Simulation summary

compound & theory & remark & result & experiment \\
\hline
diamond cubic tin & MS2 & - & isotropic shear modulus 23.9 GPa; isotropic Young's modulus 60.1 GPa; isotropic Poisson's ratio 0.259; elastic constant C11 63.3 GPa; elastic constant C12 30.5 GPa; elastic constant C13 30.5 GPa & C11 = 69 GPa (gray tin, 300 K), C12 = 29.3 GPa (gray tin); Sn (I41/amd): shear modulus = 18.4 GPa (cast), Young's modulus = 45 GPa (approximate), Poisson's ratio = 0.34 (298 K) \\
gray arsenic & DFT-r2SCAN & it relaxed far from the starting structure & isotropic shear modulus 13.6 GPa; elastic constant C11 115 GPa & C11 = 123.6 GPa (295 K, quoted from Pace et al.) \\